{"formula": "Zn2SeTe", "sg": "#160", "case": "+3% biaxial strain parallel to (0001)", "xc": "DFT (PBEsol)", "lowest ω_opt(Γ) (< 0 if imaginary) [cm⁻¹]": 45.83}
{"formula": "TaNi5", "sg": "#189", "case": "under uniaxial strain of -4.5% in the [0001] direction", "xc": "optB86b-vdW", "remark": "doubtful: the average over energy may be far from the value at the Fermi level itself, and can even change the other way", "mean density of states in a window of roughly ±0.2 eV centred on E_F [states/eV per atom]": 0.737}
{"formula": "Sc3Zr2TiCo6", "sg": "#65", "xc": "r2SCAN meta-GGA", "remark": "doubtful", "volume [Å3/atom]": 15.5}
{"formula": "CaLa2SiN", "sg": "#123", "xc": "revTPSS", "remark": "doubtful: it includes the strain energy of another functional's geometry", "ΔH_f [eV per atom]": -0.85}
{"formula": "YTeI", "sg": "#59", "xc": "rVV10", "remark": "doubtful", "effective mass of electrons [m₀]": 0.71}
{"formula": "Sn3O4", "sg": "P21/c", "case": "+3.6% biaxial strain in the (100) plane, other dimensions held", "xc": "rVV10", "remark": "without LO-TO splitting", "maximum zone-center phonon frequency (no LO-TO splitting) [cm⁻¹]": 600, "expt.": "Sn3O4 (monoclinic, P21/c): highest zone-centre phonon = 700 cm⁻¹ (film, 295 K, Raman)"}
{"formula": "Ti5Ga", "sg": "#65", "case": "under uniaxial strain of +2% in the [001] direction", "xc": "DFT (PBEsol)", "lowest ω_opt(Γ) (< 0 if imaginary) [cm⁻¹]": 155.6}
{"formula": "KHI2", "sg": "I4/mcm", "case": "+3% biaxial strain in the (001) plane, other dimensions held", "xc": "PET-OMat-S (machine-learned potential)", "E_strained − E_unstrained [meV atom⁻¹]": 5.351, "avg. in-plane stress (+ = tension) [GPa]": 0.702}
{"formula": "HfZrN2O", "sg": "#107", "xc": "PBEsol+U", "volume [Å3/atom]": 17.3}
{"formula": "ZrFe3Co2", "sg": "Imm2", "xc": "EAM (force field)", "remark": "doubtful: the cell and its end members may not have kept one structure", "mixing energy relative to ZrCo5 and ZrFe5 in the F-43m structure [meV atom⁻¹]": -29.90}
{"formula": "Sc4Pd3PtBi4", "sg": "#215", "xc": "HSE06 hybrid DFT", "K_0 [GPa]": 100}
{"formula": "WN2", "sg": "#187", "case": "-1.2% biaxial strain parallel to (10-10)", "xc": "r2SCAN meta-GGA", "remark": "without LO-TO splitting", "maximum zone-center phonon frequency (no LO-TO splitting) [cm⁻¹]": 1144}
{"formula": "MoSi2-type Au2Al", "xc": "PET-OMAD-S (machine-learned potential)", "remark": "without LO-TO splitting", "maximum zone-center phonon frequency (no LO-TO splitting) [cm⁻¹]": 194}
{"formula": "dhcp Cu", "xc": "r2SCAN meta-GGA", "mean density of states in a window of roughly ±0.2 eV centred on E_F [states/eV per atom]": 0.296, "isotropically averaged Drude plasma energy [eV]": 8.911, "bare in-plane plasma frequency ω_p,ab [eV]": 8.912, "c-axis Drude plasma frequency [eV]": 8.908, "⟨ρλ⟩ (orientational average) [10⁻¹⁶ Ω m²]": 6.747, "bulk resistivity × MFP, basal plane [10⁻¹⁶ Ω m²]": 6.614, "expt.": "Cu (Fm-3m): plasma energy = 8.7 eV (Drude fit with constant interband permittivity), plasma energy = 9.3 eV (optical constants); Cu (phase not stated): plasma energy = 8.8 eV (Drude, interband term separate)"}
{"formula": "Ru3Zn", "sg": "#139", "xc": "DFT-LDA", "mean density of states in a window of roughly ±0.2 eV centred on E_F [states/eV per atom]": 1.081, "average v_F [10⁵ m/s]": 3.841}
{"formula": "HfTaSi2C4", "sg": "#156", "xc": "HSE06 hybrid DFT", "lowest ω_opt(Γ) (< 0 if imaginary) [cm⁻¹]": 62.59}